ScGeSbSe₄ (R3m), +0.8% biaxial strain in the (0001) plane by r²SCAN+rVV10 => cell parameter a 3.932 Å, lattice constant c 39.65 Å, density 5.210 g/cm3, average nearest-neighbor distance 2.695 Å, shortest Sb nearest-neighbour distance 2.747 Å, maximum first-shell Sb–neighbour separation r_max 3.073 Å
Lu₈O₈H₇F (R3m), at 20 GPa by HSE06 => cell parameter a 7.132 Å, lattice constant c 17.25 Å, density 10.18 g/cm3, average nearest-neighbor distance 2.109 Å, shortest H nearest-neighbour distance 2.097 Å, maximum first-shell H–neighbour separation r_max 2.515 Å
TlGaF₆ (R3̄), +3% biaxial strain in the (0001) plane by HSE06 => cell parameter a 5.468 Å, lattice constant c 13.83 Å, density 5.399 g/cm3, average nearest-neighbor distance 1.933 Å, shortest Tl nearest-neighbour distance 2.164 Å, maximum first-shell Tl–neighbour separation r_max 2.164 Å
FeGaO₃ (P6₃/mmc), spins parallel by PBEsol => cell parameter a 3.190 Å, lattice constant c 11.87 Å, density 5.509 g/cm3, average nearest-neighbor distance 1.950 Å; vs lab value: FeGaO3 (phase not stated): density 5.53 g/cm³ (Ga(2-x)Fe(x)O3 with x about 1, orthorhombic)
ordered PtS₀.₂Se₁.₆Te₀.₂ (P3m1), +2% biaxial strain in the (0001) plane by r²SCAN+D3(BJ) => cell parameter a 3.819 Å, lattice constant c 24.85 Å, density 9.348 g/cm3, average nearest-neighbor distance 2.535 Å, shortest Te nearest-neighbour distance 2.624 Å, maximum first-shell Te–neighbour separation r_max 2.624 Å
stannite Cu₂HgSnS₄ by r²SCAN => cell parameter a 5.589 Å, lattice constant c 10.93 Å, density 5.590 g/cm3, average nearest-neighbor distance 2.358 Å, shortest Sn nearest-neighbour distance 2.442 Å, maximum first-shell Sn–neighbour separation r_max 2.442 Å; vs lab value: a = 5.58 Å (tetragonal), density 5.646 g/cm³ (stannite, 300 K, X-ray)
Ti4PtGa (I422), +0.8% biaxial strain in the (110) plane by r²SCAN => cell parameter a 6.244 Å, lattice constant c 5.149 Å, density 7.551 g/cm3, average nearest-neighbor distance 2.654 Å, shortest Ti nearest-neighbour distance 2.684 Å, maximum first-shell Ti–neighbour separation r_max 2.710 Å
TiPt3Al5 (Imm2), +3% uniaxial strain along [100] by r²SCAN => cell parameter a 4.345 Å, b-axis length 12.37 Å, lattice constant c 5.905 Å, density 8.035 g/cm3, average nearest-neighbor distance 2.556 Å, shortest Ti nearest-neighbour distance 2.554 Å
Ca3Ga4Si2 (C2/m), +1% uniaxial strain along [100] by r²SCAN => cell parameter a 11.52 Å, b-axis length 4.146 Å, lattice constant c 8.403 Å, density 3.802 g/cm3, average nearest-neighbor distance 2.659 Å, shortest Ga nearest-neighbour distance 2.392 Å
Rb₂K₂AgAuP₂ (Pm), +0.75% biaxial strain in the (010) plane by HSE06 => cell parameter a 6.404 Å, b-axis length 12.32 Å, lattice constant c 6.407 Å, density 4.199 g/cm3, average nearest-neighbor distance 2.933 Å, shortest Ag nearest-neighbour distance 2.448 Å
Ag₃P₁₁ (Cm), +2% biaxial strain in the (100) plane by r²SCAN => cell parameter a 13.01 Å, b-axis length 7.726 Å, lattice constant c 6.757 Å, density 3.743 g/cm3, average nearest-neighbor distance 2.267 Å, shortest P nearest-neighbour distance 2.188 Å; vs lab value: unstrained Ag3P11 (monoclinic, Cm): density 3.88 g/cm³ (X-ray density, X-ray diffraction)
C₂N₂S (Pbca) by r²SCAN+D3(BJ) => cell parameter a 6.563 Å, b-axis length 12.25 Å, lattice constant c 8.427 Å, density 1.649 g/cm3, average nearest-neighbor distance 1.264 Å; vs lab value: a = 6.87, b = 12.84, c = 8.56 Å (diffraction, on the paper's own axes)
trirutile MgBi₂O₆, -1.5% uniaxial strain along [110] by r²SCAN => cell parameter a 4.804 Å, lattice constant c 9.839 Å, density 7.874 g/cm3, average nearest-neighbor distance 2.075 Å, shortest O nearest-neighbour distance 2.036 Å, maximum first-shell O–neighbour separation r_max 2.120 Å; vs lab value: unstrained MgBi2O6 (trirutile, P42/mnm): a = 4.826, c = 9.719 Å (X-ray diffraction)
MnCu₄Hg₅ (P4/mmm), -1.2% biaxial strain in the (001) plane by r²SCAN => cell parameter a 3.102 Å, lattice constant c 17.22 Å, density 13.15 g/cm3, average nearest-neighbor distance 2.776 Å, shortest Hg nearest-neighbour distance 2.760 Å, maximum first-shell Hg–neighbour separation r_max 3.743 Å
WAlO₄ (Pmmm) by r²SCAN => cell parameter a 2.893 Å, b-axis length 6.469 Å, lattice constant c 6.565 Å, density 7.429 g/cm3, average nearest-neighbor distance 1.921 Å; vs lab value: WAlO4 (C2/m): density 7.69 g/cm³ (single crystal)
SOI2 (P21/c), at 1 GPa by rev-vdW-DF2 => cell parameter a 8.986 Å, b-axis length 6.215 Å, lattice constant c 7.980 Å, density 4.546 g/cm3, average nearest-neighbor distance 2.033 Å
MnGa4 (Im-3m) by PBEsol => cell parameter a 5.536 Å, density 6.535 g/cm3, average nearest-neighbor distance 2.397 Å; vs lab value: a = 5.596 Å (cubic PtHg4 type, 300 K, powder X-ray diffraction)
ordered Ta₂.₇₅Nb₀.₂₅Cr (Pm3̄m), +1% uniaxial strain along [111] by r²SCAN => cell parameter a 6.402 Å, density 14.51 g/cm3, average nearest-neighbor distance 2.760 Å, shortest Nb nearest-neighbour distance 2.757 Å, maximum first-shell Nb–neighbour separation r_max 2.787 Å, average strain perpendicular to the loading direction -0.416 %
Ba₃SnS₄ (Pmm2) by r²SCAN => cell parameter a 4.439 Å, b-axis length 12.38 Å, lattice constant c 4.563 Å, density 4.362 g/cm3, average nearest-neighbor distance 2.990 Å
Rh2NiAl4 (R-3m) by r²SCAN => cell parameter a 4.142 Å, lattice constant c 20.00 Å, density 6.244 g/cm3, average nearest-neighbor distance 2.496 Å, shortest Al nearest-neighbour distance 2.460 Å, maximum first-shell Al–neighbour separation r_max 3.088 Å
C₄Cl₆Ge₂O₄Ru (P2₁/c), at 1 GPa by HSE06+D3 => cell parameter a 8.209 Å, b-axis length 9.909 Å, lattice constant c 11.37 Å, density 2.671 g/cm3, average nearest-neighbor distance 1.663 Å, shortest O nearest-neighbour distance 1.131 Å; vs lab value: C4Cl6Ge2O4Ru (P21/c): b = 10.025 Å (X-ray diffraction, on the paper's own axes)
InGa₅Te₃Se₃ (Cm), at 0.5 GPa by r²SCAN+D3(BJ) => cell parameter a 16.91 Å, b-axis length 3.956 Å, lattice constant c 10.28 Å, density 5.370 g/cm3, average nearest-neighbor distance 2.508 Å, shortest Te nearest-neighbour distance 2.629 Å
Sr₂SnO₄ (P4₂/ncm), +3.6% biaxial strain in the (001) plane by r²SCAN => cell parameter a 5.989 Å, lattice constant c 12.18 Å, density 5.443 g/cm3, average nearest-neighbor distance 2.167 Å, shortest O nearest-neighbour distance 2.031 Å, maximum first-shell O–neighbour separation r_max 2.149 Å
Sb₄Se₃ (R3̄m), +1.5% biaxial strain in the (0001) plane by rev-vdW-DF2 => cell parameter a 4.229 Å, lattice constant c 38.70 Å, density 6.018 g/cm3, average nearest-neighbor distance 2.900 Å, shortest Sb nearest-neighbour distance 2.861 Å, maximum first-shell Sb–neighbour separation r_max 3.026 Å